Simulation summary

hexagonal 4H-SiC with Al at a doping level of 10^18.3 cm⁻³ (growth conditions: 1700 °C, anion share 1) by VASP (PBEsol) -> log10 of the holes per cm³ 17.67, acceptor level 0.160 eV, log10 of the compensating charge per cm³ 12.86, supersaturation -1.20 eV
YOBr (yttrium oxide bromide) (#129) by HSE06+D3 -> volume 19.2 Å³/atom
ThRuB2 (Pnma), (100) surface by PBE -> work function 3.91 eV
LaY2Al4 (#71) by r2SCAN -> volume 25.7 Å³/atom
GdYAl2O6 (#31) by r2SCAN (remark: the magnetic order is undecided) -> largest atomic moment 6.86 μB, magnetisation 0.79 T, lead of parallel spins over the best other order 0.0 meV per magnetic atom
LiTiON (#164) by r2SCAN+rVV10 -> net moment 0.00 μB/atom
CuI with S impurities at 10^16 cm⁻³, grown at 350 °C under conditions corresponding to 0.65 on a scale from anion-poor (0) to anion-rich (1) by VASP (PBEsol with hybrid band edges) -> log10 of the holes per cm³ 19.00, log10 of the solubility per cm³ 18.06, supersaturation -0.129 eV
CaThSi2 (#59) by r2SCAN+rVV10 -> density 5.73 g/cm³, energy above competing phases 17 meV/atom, cohesive energy 5.21 eV/atom, states at Fermi level 0.48 per eV per atom
ZnAl2O(BO3)2 (R32) by r2SCAN+rVV10, averaged at 300 K -> mean hole mass 4.45 mₑ
chalcopyrite ZnSiAs2 (I-42d), (101) surface by r2SCAN+rVV10 -> surface energy 1.03 J/m2
PtTl2 (Fm-3m) by r2SCAN+rVV10 -> energy of formation -0.11 eV/atom
ZnTe:P (5% CdTe, [P] = 10^19.75 cm⁻³, growth temperature 1000 °C, anion share 0.2) by HSE (33% exact exchange) defect energies in mass action -> log10 of the holes per cm³ 19.67, log10 of the solubility per cm³ 19.68, supersaturation 0.0293 eV
NaLi3SiO4 (#1) by r2SCAN -> volume 10.0 Å³/atom; vs measured: NaLi3SiO4 (I41/a): volume 10.20 Å³/atom (293 K, diffraction)
titanium in a silica zeolite of STF topology with 4 germanium atoms by r2SCAN-D4 -> binding of CH3CN 70.6 kJ/mol, density 2.07 g/cm³, largest sphere that passes 4.6 Å
SrZrSb (I4/mmm) by PBE -> net moment 0.00 μB/atom
USb2O6 (#12) by r2SCAN+rVV10 -> net moment 0.00 μB/atom